{"formula": "BaCaMn2O6", "sg": "P-62c", "xc": "r2SCAN+U", "net spin moment [Bohr magnetons per atom]": 0.00}
{"formula": "CsB3S5", "sg": "P-421m", "xc": "GGA-PBE", "net spin moment [Bohr magnetons per atom]": 0.00}
{"formula": "FeAu3F6", "sg": "P-31m", "xc": "r2SCAN+U", "volume per atom [Å^3/atom]": 15.8}
{"formula": "Cs3Au2I", "sg": "Cmmm", "xc": "r2SCAN+rVV10", "volume per atom [Å^3/atom]": 40.5}
{"formula": "cubic GeTe", "sg": "Fm-3m", "xc": "r²SCAN", "E_form [eV atom⁻¹]": 0.00, "lab value": "GeTe (R3m): formation enthalpy -32.64 kJ/mol (298 K)"}
{"formula": "PaC", "sg": "Fm-3m", "xc": "r²SCAN", "incompressibility [GPa]": 180}
{"formula": "manganese(III) oxychloride (MnOCl)", "sg": "Pmmn", "xc": "GGA-PBE", "E_form [eV atom⁻¹]": -1.34}
{"formula": "GdPt4Tl", "sg": "F-43m", "xc": "r²SCAN", "E_form [eV atom⁻¹]": -0.78}
{"formula": "BaAgP", "sg": "P6_3/mmc", "xc": "HSE", "E_form [eV atom⁻¹]": -0.85}
{"formula": "Cs2Rb7I9", "sg": "Fmmm", "xc": "GGA-PBE", "D_calc [g cm⁻³]": 2.18, "energy relative to the most stable decomposition products [meV atom⁻¹]": 52, "cohesive energy (E_coh) [eV atom⁻¹]": 2.51}
{"formula": "LiBiSe2", "sg": "P-3m1", "xc": "HSEsol", "E_form [eV atom⁻¹]": -0.76}
{"formula": "RbMnCl4", "sg": "R-3", "xc": "r2SCAN+U+rVV10", "E_form [eV atom⁻¹]": -1.62}
{"formula": "KF2", "sg": "R-3m", "xc": "r2SCAN+rVV10", "net spin moment [Bohr magnetons per atom]": 0.33}
{"formula": "ScOsBe2B2", "sg": "Cmmm", "xc": "r²SCAN", "rigidity modulus [GPa]": 108.1, "modulus of elasticity in tension [GPa]": 273}
{"formula": "KAgCdTe2", "sg": "I-4m2", "xc": "r²SCAN", "net spin moment [Bohr magnetons per atom]": 0.00}
{"formula": "calcium cyanamide (CaCN2)", "sg": "I4/mcm", "xc": "AFQMC on cohesion (against r2SCAN)", "auxiliary-field quantum Monte Carlo correction to the cohesive energy [eV atom⁻¹]": -0.11}
{"formula": "Re2NiIr2", "sg": "I4/mmm", "xc": "r²SCAN", "incompressibility [GPa]": 320}
{"formula": "VCr2Ge2", "sg": "Pbcm", "xc": "r²SCAN", "E_form [eV atom⁻¹]": -0.01}
{"formula": "PbC6ClF", "sg": "P-1", "xc": "r2SCAN+rVV10", "rigidity modulus [GPa]": 50, "modulus of elasticity in tension [GPa]": 125}
{"formula": "TiTaN3", "sg": "Pnma", "xc": "r²SCAN", "D_calc [g cm⁻³]": 9.50, "cohesive energy (E_coh) [eV atom⁻¹]": 6.74, "density of states at the Fermi level [per eV per atom]": 0.053}
{"formula": "MnRh2O4", "sg": "Fd-3m", "xc": "r2SCAN+U", "D_calc [g cm⁻³]": 6.70, "energy relative to the most stable decomposition products [meV atom⁻¹]": -18}
{"formula": "Sr2SiS4", "sg": "P21", "xc": "HSE", "calculated direct band gap [eV]": 3.95, "lab value": "Sr2SiS4 (monoclinic P21/m): band gap 4.35 eV (powder, diffuse reflectance)"}
{"formula": "sulfur(IV) oxide (SO2)", "sg": "Aea2", "xc": "r2SCAN+D4", "D_calc [g cm⁻³]": 2.03, "energy relative to the most stable decomposition products [meV atom⁻¹]": -36, "lab value": "SO2 (phase not stated): density 1.928 g/cm³ (82 K)"}
{"formula": "Bi4SnTe7", "sg": "P3m1", "xc": "r2SCAN+rVV10", "net spin moment [Bohr magnetons per atom]": 0.00}